HSE06@PBE gives Ga3AsP2O12 (space group No. 5) ((001) in-plane biaxial strain of +0.8%) a computed smallest direct gap of 5.902 eV.
r2SCAN+D3(BJ)-ATM predicts that WMoO4 (space group P-6m2) has a computed smallest direct gap of 1.476 eV.
HSE06@PBE gives In2GaAlS6 (space group No. 146) (at p = 1 GPa) a computed smallest direct gap of 1.789 eV.
GW (G0W0@PBE) predicts that Ga2Al2PAs3 (space group P-4m2) (+1% biaxial strain in the (001) plane) has a computed smallest direct gap of 1.769 eV.
HSE06@PBE gives indium(III) arsenate (space group No. 152) (in the InPO4 lattice) a computed smallest direct gap of 4.221 eV.
r2SCAN predicts that SbBN2 (space group C2/m) has a computed smallest direct gap of 0.904 eV.
AM05 gives BaSr2MgGe2O8 (space group No. 164) ((0001) in-plane biaxial strain of -4.5%) a computed smallest direct gap of 3.834 eV.
GW (G0W0@PBE) predicts that SnWO5 (space group No. 6) has a computed smallest direct gap of 2.269 eV.
B3LYP predicts that Ba2ZrTiO6 (space group No. 99) (in the Pb2ZrTiO6 lattice) has a computed smallest direct gap of 4.332 eV.
PBEsol gives Sr2TiSnO6 (space group I4/m) a computed smallest direct gap of 3.057 eV.
PBEsol predicts that chalcopyrite MgSiN2 (space group I-42d) (+1.6% uniaxial strain along [001]) has a computed smallest direct gap of 3.594 eV. In the lab, MgSiN2 (Pna21) shows a smallest direct gap of 6.35 eV (film, optical transmittance).
HSE06@PBE predicts that K5NaTe3 (space group No. 189) has a computed smallest direct gap of 1.763 eV.
HSE03 predicts that CuAlAsCl (space group R3m) (+1.2% biaxial strain in the (0001) plane) has a computed smallest direct gap of 2.151 eV.
PBEsol gives Y2Se2HI (space group Pmm2) (+3% biaxial strain in the (010) plane) (remark: doubtful: the gap is so narrow that the bands may be crossed or inverted) a computed smallest direct gap of 0.391 eV.
rev-vdW-DF2 predicts that WMo3S4Se4 (space group No. 156) (strained +3.6% in shear between [11-20] and [1-100]) has a computed smallest direct gap of 0.525 eV.
HSEsol gives stannic oxide (space group No. 154) a computed smallest direct gap of 3.255 eV. In the lab, SnO2 (rutile, P42/mnm) shows a band gap of 3.62 eV (298 K).
HSE06@PBE gives SnGeTe2 (space group Cm) (-0.5% biaxial strain in the (100) plane) (remark: doubtful: the step to a band edge, which was taken from another method's bands, may not hold here) a computed smallest direct gap of 0.435 eV.
rev-vdW-DF2 gives MgSn2GeO4 (space group No. 8) a computed smallest direct gap of 1.231 eV.
r2SCAN predicts that Lu2Ge2O5 (space group No. 164) has a computed smallest direct gap of 1.097 eV.
PBEsol gives HfSiO4 (space group R-3m) (at 8 GPa) a computed smallest direct gap of 3.672 eV.
HSE06@PBE gives TlRbAu2O4 (space group No. 38) a computed smallest direct gap of 3.079 eV.
GLLB-SC gives InAl2PAs2 (space group No. 44) a computed smallest direct gap of 2.437 eV.
PBE gives HZO (space group No. 65) (ε_biax = -3% in the (001) plane, all other strains zero) a computed smallest direct gap of 3.966 eV.
r2SCAN gives PbZnSe2 (space group No. 156) (at p = 2 GPa) a computed smallest direct gap of 1.599 eV.